DFT results

According to r²SCAN, a Zr-on-Sr substitution (site 2 of 2) in trigonal Ti$_2$ScSr$_3$O$_9$ (P-3m1, no. 164) (1/6 substitution) has a substitution energy of -2.30 eV. According to DD-RSH-CAM, a Ca-on-Sc substitution in orthorhombic CrSc$_2$SbO$_8$ (Cmmm, no. 65) (1/8 substitution) (remark: doubtful) has a calculated widest gap near the Fermi level of 0.483 eV and a net spin moment of the cell of 3 μB. At the HSE06 level, rhombohedral NbTa$_5$N$_3$ (R3, no. 146) shows a density of states within about 0.4 eV of the Fermi level of 0.342 states/eV per atom. At the PBEsol level, tetragonal AlWO$_4$ (I4$_1$/a, no. 88) shows a density of states within about 0.4 eV of the Fermi level of 0.458 states/eV per atom. According to PBEsol, a neutral vacancy on the Mn sublattice in cubic AlMn$_4$Hf (F-43m, no. 216) (24-atom host supercell) has a mean outward shift of the defect site's first shell of neighbours of -0.051 Å and a largest shift of a host atom of 0.069 Å. At the r²SCAN level, a neutral Mn antisite on the Sn site (8-fold site) in tetragonal Sn$_3$Pd$_7$Mn$_2$ (I4/mmm, no. 139) (24-atom host supercell) shows a mean outward shift of the defect site's first shell of neighbours of -0.038 Å and a largest shift of a host atom of 0.060 Å. At the r2SCAN+D3(BJ) level, an atomically thin sheet of trigonal CoMn$_2$O$_6$ (P-31m, no. 162) (2-layer-thick film) shows a largest spin moment on one atom of 2.684 μB. At the r²SCAN level, monoclinic PdGdKO$_3$(100) (C2/m, no. 12) (6.3-Å-thick slab) shows an electron affinity of 2.42 eV. According to SOGGA11, a Cu-on-Au substitution (site 1 of 3) in tetragonal Ga$_3$Au$_4$MgCa$_2$ (P-4m2, no. 115) (1/16 substitution) has a density of states within about 0.4 eV of the Fermi level of 0.467 states/eV per atom. At the mBEEF level, Ag substituting for Ti (site 2 of 3) in MgTi5Ni6 (C2/m) (1 in 10) (remark: doubtful: it includes the strain energy of another functional's geometry) shows a substitution energy of 0.46 eV. According to rev-vdW-DF2, a (100)-oriented film of V$_2$Ta$_3$C$_5$ (around 9 Å thick, {211} surface in the parent cubic setting) has a work function of 4.48 eV. According to AK13, rhombohedral LN (R3c, no. 161) has a calculated widest gap near the Fermi level of 3.862 eV and a calculated gap between filled and empty levels of 3.862 eV. Experimentally, it has an optical gap of 3.91 eV (UV absorption edge at an absorption coefficient of 20 cm-1). According to PBEsol, monoclinic MnCr$_2$TiO$_8$ (Cm, no. 8) has a shear modulus (Hill average) of 73.67 GPa, a Young's modulus (Hill average) of 196.6 GPa, a highest zone-centre vibration of the computed cell of 814.0 cm⁻¹, a largest spin moment on one atom of 2.477 μB, an energy of mixing from Cr3MnO8 and Ti3MnO8 in the Cm structure of -0.893 meV/atom and a Poisson's ratio (Hill average) of 0.334. At the SevenNet-l3i5 (machine-learned potential) level, an Ir-on-Y substitution in AlB2-type yttrium diboride (1/8 substitution) shows a substitution energy of 1.40 eV. At the PBEsol level, a neutral Cd antisite on the Te site (next to 1 Cd and 3 Mg) in monoclinic Cd$_3$Mg$_2$Se$_3$Te$_2$ (Cm, no. 8) (30-atom simulation cell, with respect to the elemental phases) shows a formation energy of 3.64 eV. At the PBEsol level, P substituting for O (site 3 of 6) in Cd3In2O6 (R3m) (5.56% P) (remark: doubtful: the moment doesn't fit the electron count, so bands are partly filled on this k-mesh) shows a net spin moment of the cell of 0.875 μB and a largest spin moment on one atom of 0.267 μB.